First-principles data

| crystal | space group | system | measured | method | remark | result |
|---|---|---|---|---|---|---|
| tetragonal scheelite BVO | - | -1% equibiaxial strain in (001) | unstrained BiVO4 (Pbcn): volume = 13.44 Å³/atom (diffraction) | SG4 | - | V/N 12.5 Å³/atom |
| cadmium diphosphide | I4122 | - | - | r2SCAN | - | C33 116.2 GPa; C44 41.93 GPa; Poisson's ratio (Voigt–Reuss–Hill average) 0.272 |
| Co3Fe3Ti2TaSi3 | Imm2 | - | - | TM | doubtful: it includes the strain energy of another functional's geometry | ΔE_mix vs. F-43m TiFeCoSi and F-43m TaFeCoSi 3.721 meV atom⁻¹ |
| chalcopyrite magnesium silicon phosphide | I-42d | -2.25% uniaxial strain parallel to [001] | unstrained MgSiP2 (chalcopyrite, I-42d): band gap = 2.03 eV (298 K, pseudodirect, E perpendicular to c, photoconductivity) | optB86b-vdW | - | calculated E_g^dir 1.205 eV |
| tricalcium tungstate | P21/c | +2.4% (100) biaxial strain, out-of-plane dimension fixed | - | HSE06 | - | wavenumber of the lowest-lying optical phonon at the Brillouin zone centre (negative if imaginary) 56.08 1/cm |
| wurtzite zinc sulphide | - | [0001]–[11-20] shear strain: +4.5% | unstrained ZnS (phase not stated): electron mobility = 0.0165 m²/(V s), or 165 cm²/(V s) (300 K, pure), hole mobility = 10 cm²/(V s) (single crystal, 300 K) | PBEsol on HSE06 bands+SOC | - | μ_n (directional avg., T = 300 K) 432.8 cm²/Vs; orientation-averaged mobility of holes at room temperature 52.20 cm²/Vs |
| BaCa2Bi2 | P-3m1 | - | - | revM11 | - | calculated band gap 5.39 eV |
| CsAuF6 | R-3 | -3% biaxial strain in the (10-10) plane | - | PBEsol | - | calculated E_g^dir 2.414 eV |
| chromium monogermanide | P213 | +1.5% equibiaxial strain in (001) | - | MS-PBEl | - | net magnetic moment μ 0.94 μ_B/atom |
| BeMg2S3 | Cc | [010]–[001] shear strain: +1.5% | - | r2SCAN | - | strain energy 0.509 meV atom⁻¹; shear stress σ_s 0.554 GPa |
| Al5RhY | P4/mmm | - | - | BLYP | - | V/N 19.0 Å³/atom |
| Y2BiO2 | I4/mmm | -1.2% biaxial strain in the (100) plane | - | r2SCAN | - | V/N 19.9 Å³/atom |
| silver thiophosphate | Pmn21 | +0.5% equibiaxial strain in (100) | unstrained Ag3PS4 (Pmn21): band gap = 2.43 eV (powder, diffuse reflectance) | optB88-vdW | - | calculated band gap 0.97 eV |
| BaCaPbBi | Pmmm | - | - | rev-vdW-DF2 | without LO-TO splitting | highest phonon wavenumber at q = 0 (without LO–TO splitting) 132 1/cm |
| Bi2CdCaK2 | P-4m2 | - | - | SCAN+rVV10 | - | ΔH_f -0.65 eV per atom |
| AlTe | R-3m | - | - | rev-vdW-DF2 | - | V/N 31.5 Å³/atom |
| Ga3AlCr | R-3m | - | - | PBEsol | - | calculated band gap 0.00 eV |
| Ag4CaP2 | Cmmm | under 5 GPa pressure | - | SOGGA | - | density of states within about 0.2 eV of the Fermi energy 0.236 states/eV per atom |
| K3Rb2CsTeS2Se3 | P1 | - | - | HISS | - | bulk modulus B_0 15 GPa |
| FeInB2O6 | R-3 | -1% uniaxial strain parallel to [11-20] | - | PBEsol | not the ground state; without LO-TO splitting | highest phonon wavenumber at q = 0 (without LO–TO splitting) 1218 1/cm |
| ReCaF6 | R-3 | - | - | r2SCAN+rVV10 | - | highest spin magnetic moment among all atomic sites 2.579 μB |
| Ca4Sr2TeSe5 | C2 | [100]–[010] shear strain: +2.25% | - | evGW0@r2SCAN | - | calculated band gap 3.73 eV |
| Zn2Cu2MgSr | P-3m1 | in the SrMgAu2Zn2 lattice | - | LDA | - | density of states within about 0.2 eV of the Fermi energy 0.435 states/eV per atom |
| zinc metaborate | C2/c | - | - | PET-OMat-S (machine-learned potential) | without LO-TO splitting | highest phonon wavenumber at q = 0 (without LO–TO splitting) 1104 1/cm |
| Al4Ta2Ti | I4/mmm | - | - | r2SCAN | doubtful: the average over energy may be far from the value at the Fermi level itself, and can even change the other way | density of states within about 0.2 eV of the Fermi energy 0.366 states/eV per atom |
| Pb4Cu2SeTe5 | P3m1 | - | - | HSE06 | - | calculated band gap 0.00 eV |
| Be2FrBO3F2 | R32 | - | - | HSE06 | - | V/N 14.2 Å³/atom |
| BiLiCs2Cl6 | Fm-3m | - | - | optB88-vdW | - | V/N 30.0 Å³/atom |
| GeSb4Se7 | P-3m1 | [1-100]–[0001] shear strain: +1.5% | - | optPBE-vdW | - | strain energy 0.366 meV atom⁻¹; shear stress σ_s 0.286 GPa |
| AgCu3Ba2O4 | C2/m | under 4.5 GPa pressure | - | HSE06 | - | lattice parameter along the a axis 11.50 Å; unit-cell edge length b 5.558 Å; lattice parameter c 5.706 Å; ρ 6.550 g/cm^3; average distance from each atom to its closest neighbor 1.987 Å; smallest first-neighbour distance of barium 2.530 Å |
| Pt3Pd | I4/mmm | +3% biaxial strain in the (001) plane | - | PBEsol | doubtful | strain energy 14.41 meV atom⁻¹ |
| Au3HfS4 | P-43m | - | - | PBEsol | - | wavenumber of the lowest-lying optical phonon at the Brillouin zone centre (negative if imaginary) 14.61 1/cm |